Computed values

crystal & symmetry & case & functional & remark & result & experimental value \\
\hline
R-diniobium pentoxide & - & -1% strain applied along the [010] axis & DFT (r2SCAN) & - & maximum first-shell Nb–neighbour separation r$_{max}$ 2.213 Å; ⟨ε$_{⊥}$⟩ 0.316 % & - \\
HfZrRu$_{2}$Bi$_{2}$ & P$\bar{4}$m2 & - & PET-OMAD-S (machine-learned potential) & - & elastic stiffness c44 20.50 GPa; Poisson's ratio (Voigt–Reuss–Hill average) 0.398; isotropic aggregate V$_{P}$ 3.821 km s⁻¹; transverse elastic wave velocity in the polycrystal 1.576 km s⁻¹; Debye temperature from elastic constants 191.1 K & - \\
SrGeSe$_{2}$ & Cm & - & hybrid DFT (HSE06) & - & atomic volume 28.7 Å³/atom & - \\
BaCaPCl & R3m & - & ωB97X & - & calculated minimum direct energy gap 6.730 eV & - \\
HfZr$_{2}$Co$_{3}$Zn$_{3}$In$_{3}$ & Imm2 & - & PET-OMat-S (machine-learned potential) & - & atomic volume 16.5 Å³/atom & - \\
CaTiB$_{4}$ & P6/mmm & - & r²SCAN+rVV10 & - & c-axis resistivity–mean free path product 18.67 10⁻¹⁶ Ω m² & - \\
Zn2AlBiO6 & R3 & - & hybrid DFT (HSE06) & - & calculated band-gap energy 2.29 eV & - \\
Ba$_{2}$YAlO$_{5}$ & Imma & - & DFT (r2SCAN) & without LO-TO splitting & highest phonon wavenumber at q = 0 (without LO–TO splitting) 788 1/cm & - \\
Al$_{5}$Ga & C2 & - & r²SCAN+SOC & - & ΔH$_{f}$ 0.19 eV atom⁻¹ & - \\
stishovite (SiO2) & P42/mnm & - & BKS (force field) & - & atomic volume 7.6 Å³/atom & volume 7.75 Å³/atom (diffraction) \\
HfPt$_{2}$ & Cmcm & in the TaPt$_{2}$ lattice & DFT (r2SCAN) & - & density of states within about 0.2 eV of the Fermi energy 0.557 states/eV per atom; ħω_p (directional average) 4.540 eV; directionally averaged resistivity–mean free path product 12.09 10⁻¹⁶ Ω m² & - \\
RbLiCl$_{2}$ & P4/nmm & +2.4% strain applied along the [001] axis & PET-OMat-S (machine-learned potential) & - & strain energy 1.503 meV atom⁻¹; uniaxial stress σ (positive in tension) 0.700 GPa & - \\
Na2InGaSe4 & I-4 & at 0.5 GPa & hybrid DFT (HSE06) & - & atomic volume 28.3 Å³/atom & - \\
Ti3S5Se & P3m1 & - & r²SCAN+rVV10 & doubtful: it includes the strain energy of another functional's geometry & ΔH$_{f}$ -1.38 eV atom⁻¹ & - \\
In$_{2}$AlNAs$_{2}$ & I$\bar{4}$m2 & - & PET-OMAD-S (machine-learned potential) & - & isotropic shear modulus μ (Hill approximation) 36.21 GPa; Young's modulus (Voigt–Reuss–Hill average) 93.96 GPa; elastic stiffness c11 140.3 GPa; elastic stiffness c12 35.52 GPa; elastic stiffness c13 59.55 GPa; elastic stiffness c33 106.3 GPa & - \\
SrZnPtO4 & P2/m & - & WC & doubtful: it includes the strain energy of another functional's geometry & ΔH$_{mix}$ relative to Zn$_{2}$PtO$_{4}$ (Cmmm) and Sr$_{2}$PtO$_{4}$ (Cmmm) -35.23 meV atom⁻¹ & - \\
AgCuIn$_{2}$Te$_{4}$ & I$\bar{4}$2m & under biaxial strain of +2% in the (001) plane, other dimensions fixed & PET-OMat-S (machine-learned potential) & - & strain energy 6.791 meV atom⁻¹; mean in-plane normal stress in the tension-positive convention 1.570 GPa & - \\
Ti$_{4}$NbCu$_{3}$ & P4/mmm & - & DFT-PBEsol & - & calculated band-gap energy 0.00 eV & - \\
LaTiAs & P4/nmm & - & DFT-PBEsol & - & atomic volume 21.8 Å³/atom & - \\
Fe$_{2}$Co & I4/mmm & under an applied pressure of 16 GPa & HISS & - & wavenumber of the lowest-lying optical phonon at the Brillouin zone centre (negative if imaginary) 287.4 1/cm & - \\
NbCoNiAl & F-43m & at 3 GPa & DFT-PBEsol & - & net spin moment 0.18 μB/atom & - \\
W$_{3}$Ta & Pmm2 & - & hybrid DFT (HSE06) & - & wavenumber of the lowest-lying optical phonon at the Brillouin zone centre (negative if imaginary) 101.8 1/cm & - \\
CaH$_{2}$ (calcium dihydride) & Fm$\bar{3}$m & - & DFT-PBEsol & - & compression modulus 46 GPa & - \\
TaMo$_{8}$ & I4/mmm & under an applied pressure of 4.5 GPa & DFT (r2SCAN) & - & density of states within about 0.2 eV of the Fermi energy 0.481 states/eV per atom & - \\
WAu$_{6}$Sn & P4/mmm & - & DFT-PBEsol & - & atomic volume 17.6 Å³/atom & - \\
BeSe (beryllium selenide) & P4$_{2}$/mnm & +2% strain applied along the [001] axis & hybrid DFT (HSE06) & - & atomic volume 18.0 Å³/atom & - \\
1T-hafnium(IV) sulfide & P$\bar{3}$m1 & sheared by +4.5% between the [1$\bar{1}$00] and [11$\bar{2}$0] axes & r²SCAN+D3(BJ) & - & strain energy 8.787 meV atom⁻¹; shearing stress (τ) 2.795 GPa & - \\
tetragonal Heusler FeRh$_{2}$Sn & - & - & DFT-PBEsol & - & atomic volume 14.6 Å³/atom & - \\
TiSnS$_{3}$Se & Pm & under an applied pressure of 2 GPa & HSEsol & - & density of states within about 0.2 eV of the Fermi energy 0.122 states/eV per atom & - \\
Zr$_{3}$VC$_{2}$N$_{2}$ & R$\bar{3}$m & - & DFT-PBEsol & not the ground state; doubtful & density of states within about 0.2 eV of the Fermi energy 0.357 states/eV per atom; isotropic shear modulus μ (Hill approximation) 176.2 GPa; Young's modulus (Voigt–Reuss–Hill average) 431.3 GPa; elastic stiffness c11 483.9 GPa; elastic stiffness c12 144.0 GPa; elastic stiffness c13 154.2 GPa & - \\
CaZn$_{3}$O$_{4}$ & Amm2 & - & SevenNet-0 (machine-learned potential) & - & ΔH$_{f}$ -1.76 eV atom⁻¹ & - \\
HgAu5Cu2 & I4/mmm & - & MACE-MPA-0 (machine-learned potential) & - & Debye temperature from elastic constants 157.0 K & - \\